First-principles data

monoclinic La3CTe (space group P21/m, #11)
functional: r2SCAN+rVV10
atomic volume: 29.9 Å^3/atom

triclinic C13H24ClNO (space group P-1, #2)
functional: r2SCAN+rVV10
atomic volume: 8.2 Å^3/atom

orthorhombic SrAg2SiTe4 (space group I222, #23)
functional: r2SCAN+rVV10
atomic volume: 30.1 Å^3/atom

orthorhombic NbV5Ru6 (space group Cmmm, #65)
functional: r2SCAN
atomic volume: 13.9 Å^3/atom

monoclinic AcMn2I8 (space group C2/m, #12)
functional: r2SCAN+U+rVV10
atomic volume: 46.5 Å^3/atom

tetragonal ScZr2Zn (space group P4mm, #99)
functional: r2SCAN
atomic volume: 21.2 Å^3/atom

orthorhombic FeCoNi3 (space group Cmcm, #63)
functional: r2SCAN
atomic volume: 10.8 Å^3/atom

Sr3GaSb3 (space group P21/c)
functional: r2SCAN+rVV10
atomic volume: 33.6 Å^3/atom
lab value: volume = 33.64 Å³/atom (diffraction)